Computed values

* Au3PSe4 (I-42m, no. 121): vdW-DF3-opt1 volume 24.4 Å³/atom
* Na4AgI5 (R-3m, no. 166): mBJ (remark: doubtful) electron band mass 0.45 m0
* TiNiC2 (P4/nmm, no. 129): GGA-PBEsol computed electronic band gap 0.00 eV
* CuCr5Se8 (F-43m, no. 216), biaxial ε∥ = +1.2%, (001) plane: HSE total magnetic moment per atom 1.07 μB per atom
* Hf4Zr4CN (C2/m, no. 12): optPBE-vdW electronic DOS in a window of about ±0.2 eV centered on the Fermi energy 0.805 states/eV per atom
* BaRh3Cu2 (P6/mmm, no. 191): PBEsol+SOC electronic DOS in a window of about ±0.2 eV centered on the Fermi energy 1.278 states/eV per atom
* K2CaCl4 (I4/mmm, no. 139): r²SCAN volume 32.0 Å³/atom
* HfW3C2N2 (C2/m, no. 12): HSE volume 10.7 Å³/atom
* CdAl7 (Fm-3m, no. 225): BLYP (remark: doubtful) electronic DOS in a window of about ±0.2 eV centered on the Fermi energy 0.382 states/eV per atom
* Hf2ZrNi4Si4 (Immm, no. 71): optB88-vdW (remark: doubtful: it includes the strain energy of another functional's geometry) formation energy per atom -0.82 eV atom⁻¹
* YPt2Ge2 (P4/nmm, no. 129), 3 GPa: CHGNet 0.3.0 (machine-learned potential) volume 18.4 Å³/atom
* CTe2 (Cmce): HSE06+D3(BJ) computed electronic band gap 0.53 eV
* SnGe3Te4 (R-3m, no. 166): r²SCAN formation energy per atom -0.06 eV atom⁻¹
* Cd3BeSSe3 (P3m1, no. 156): r²SCAN (remark: without LO-TO splitting) highest optical phonon frequency at Γ 538 cm⁻¹
* MoCr4Al (F-43m, no. 216), +1.5% [110] uniaxial strain: PET-OMAD-S (machine-learned potential) E_strained − E_unstrained 1.884 meV/atom, uniaxial stress (+ tensile, − compressive) 3.294 GPa
* PtS (P42/mmc, no. 131), biaxial ε∥ = +1.5%, (001) plane: PET-OMAD-S (machine-learned potential) volume 18.6 Å³/atom [experiment: unstrained PtS (P42/mmc): volume = 18.36 Å³/atom (diffraction)]